Calculated properties

At the r2SCAN+U level, CuO7Pt2V (P-1, no. 2) shows a mean atomic volume of 11 Å3/atom.
At the r2SCAN+rVV10 level, C3Sc4 (I-43d, no. 220) shows a mean atomic volume of 13 Å3/atom.
At the r²SCAN level, As2F7HfPr3 (R3m, no. 160) shows a mean atomic volume of 16 Å3/atom.
At the r²SCAN level, Li4ReO5 (I4/m) shows a mean atomic volume of 9 Å3/atom.
According to r2SCAN+rVV10, alpha-GeTe (R3m) has a mean atomic volume of 27 Å3/atom. Experimentally, GeTe (Fm-3m) has a volume of 27.27 Å³/atom (diffraction).
According to r²SCAN, B6C (R-3m, no. 166) has a mean atomic volume of 8 Å3/atom. Experiment gives B6C (Cmcm) a volume of 8.21 Å³/atom (diffraction).
At the r²SCAN level, BeF3Li (C2/c, no. 15) shows a mean atomic volume of 9 Å3/atom.
According to r2SCAN+rVV10, F2OS (Pmn21, no. 31) has a mean atomic volume of 15 Å3/atom.
According to r2SCAN+rVV10, InSb7Sn4 (P-3m1, no. 164) has a mean atomic volume of 29 Å3/atom.
According to r2SCANh, Ba3NNb5O14 (Pc, no. 7) has a mean atomic volume of 14 Å3/atom.
According to r²SCAN, SrCa2 (Immm) has a mean atomic volume of 47 Å3/atom.
At the r²SCAN level, Al2Cu3GaO6 (P-3m1, no. 164) shows a mean atomic volume of 10 Å3/atom.
At the r²SCAN level, IrO3Sr (R-3, no. 148) shows a mean atomic volume of 14 Å3/atom.
According to r²SCAN, Al3GaO11PbPt2 (P63mc, no. 186) has a mean atomic volume of 11 Å3/atom.
According to r2SCAN+rVV10, AsSc5Te5 (C2/m, no. 12) has a mean atomic volume of 26 Å3/atom.
At the r2SCAN+rVV10 level, ordered HgTa0.5Nb0.5HS2 (P-6m2, no. 187) shows a mean atomic volume of 18 Å3/atom.
According to r²SCAN, AgB2CuSe4 (I-4, no. 82) has a mean atomic volume of 18 Å3/atom.
According to r²SCAN, F4GaTb (Cm, no. 8) has a mean atomic volume of 17 Å3/atom.
At the r²SCAN level, Be3Ni (P3m1, no. 156) shows a mean atomic volume of 8 Å3/atom.
At the r²SCAN level, I2SbSc2 (P-3m1, no. 164) shows a mean atomic volume of 32 Å3/atom.
At the r2SCAN+rVV10 level, As2SSe2 (P21, no. 4) shows a mean atomic volume of 26 Å3/atom.
According to r²SCAN, Ca2In2RbTe8Y3 (C2/m, no. 12) has a mean atomic volume of 35 Å3/atom.
According to HSE06, CuBe2BS4 (I-42m) has a mean atomic volume of 14 Å3/atom.
At the r²SCAN level, AsKO7P2 (P-1, no. 2) shows a mean atomic volume of 16 Å3/atom.